{"formula": "C₂Nb₂Ti", "sg": "R3̄m, No. 166", "xc": "r²SCAN+rVV10", "density [g/cm³]": 6.87, "energy above competing phases [meV/atom]": -15, "cohesive energy [eV/atom]": 7.57, "states at Fermi level [per eV per atom]": 0.23}
{"formula": "wurtzite gallium arsenide", "sg": "P6₃mc, No. 186", "xc": "r²SCAN+rVV10", "volume [Å³/atom]": 23, "lab value": "GaAs (F-43m): volume = 22.59 Å³/atom (diffraction)"}
{"formula": "ScGeO", "sg": "P4/nmm", "xc": "r2SCAN", "elongation of the equilibrium shape": 1.03, "flatness of the equilibrium shape": 1, "share of the equilibrium shape on its main form of face [%]": 71, "mean surface energy of the equilibrium shape [J/m²]": 0.92, "formation energy of a 5 nm particle [eV per atom]": -2.136, "sphericity of the equilibrium shape": 0.91}
{"formula": "Nb₂PdSe₆", "sg": "C2/m, No. 12", "xc": "r²SCAN+rVV10", "elongation of the equilibrium shape": 1.88, "flatness of the equilibrium shape": 2.39, "share of the equilibrium shape on its main form of face [%]": 57, "mean surface energy of the equilibrium shape [J/m²]": 0.381, "formation energy of a 5 nm particle [eV per atom]": -0.723, "sphericity of the equilibrium shape": 0.71}
{"formula": "HgMgSe₂", "sg": "Pmn2₁, No. 31", "xc": "the study of doping limits (r²SCAN, against HSE06's band edges)", "n-type doping limit below the conduction-band bottom [eV]": -0.43, "p-type doping limit above the valence-band top [eV]": 0.10}
{"formula": "MgPdGa", "sg": "Pnma", "xc": "r2SCAN", "volume [Å³/atom]": 16}
{"formula": "Hf₇O₁₆Zr", "sg": "I4̄m2, No. 119", "xc": "r²SCAN0", "theoretical band gap with spin-orbit coupling [eV]": 7.38, "density [g/cm³]": 10.10, "energy above competing phases [meV/atom]": 42}
{"formula": "CoSi₂Ta₂", "sg": "C2/m, No. 12", "xc": "r2SCAN", "density [g/cm³]": 11.37, "energy above competing phases [meV/atom]": 37, "cohesive energy [eV/atom]": 6.59, "states at Fermi level [per eV per atom]": 0.28}
{"formula": "MoRh6Sn", "sg": "P4/mmm", "xc": "r2SCAN", "shear modulus [GPa]": 130, "Young's modulus [GPa]": 333}
{"formula": "AlCuSeTe", "sg": "Cc, No. 9", "xc": "r²SCAN+rVV10", "electron effective mass [m_e]": 0.15}
{"formula": "(221) B₂CrTa₂ surface", "sg": "P4/mbm, No. 127", "case": "no spin", "xc": "r²SCAN+rVV10", "surface energy [J/m2]": 4.3}
{"formula": "scheelite-type calcium molybdate", "sg": "I4₁/a, No. 88", "xc": "r²SCAN+rVV10", "bulk modulus [GPa]": 90, "lab value": "bulk modulus = 81 GPa (powellite, single crystal, 298 K, adiabatic)"}